Within r²SCAN+rVV10, Ir2SiS3 in Pc, monoclinic is found to have a bulk elastic modulus of 193 GPa.

Ba2B2O5 in Pbcn, orthorhombic was studied in r2SCAN meta-GGA, where its bulk elastic modulus equals 80 GPa.

Within r2SCAN meta-GGA, CaMg7Ni2O10 in C2/m, monoclinic is found to have a bulk elastic modulus of 166 GPa.

Mn5RuN2 in Cmmm was studied in r2SCAN meta-GGA, where its bulk elastic modulus equals 140 GPa.

LaCrTeO6 in P-31c was studied in r2SCAN meta-GGA, where its bulk elastic modulus equals 147 GPa.

Within r2SCAN meta-GGA, CaLaN3 in Cmcm is found to have a bulk elastic modulus of 92 GPa.

Within r2SCAN meta-GGA, ZrTe2 in P-3m1, trigonal is found to have a bulk elastic modulus of 50 GPa.

Within r2SCAN meta-GGA, CsNbTeO6 in P4122 is found to have a bulk elastic modulus of 127 GPa.

Cd(NH3)F2·H2O in Cm, monoclinic was studied in r²SCAN+D4, where its bulk elastic modulus equals 55 GPa.

BiSbTeSe2 in R3m was studied in r²SCAN+rVV10, where its bulk elastic modulus equals 34 GPa. As measured, BiSbTeSe2 (alloy, R-3m) has a bulk modulus of 46.5 GPa (high-pressure X-ray diffraction).

Within r²SCAN+rVV10, OsSbTe in P21/c, monoclinic is found to have a bulk elastic modulus of 132 GPa.

Within r2SCAN meta-GGA, U4Zr4P7 in R3m, rhombohedral is found to have a bulk elastic modulus of 101 GPa.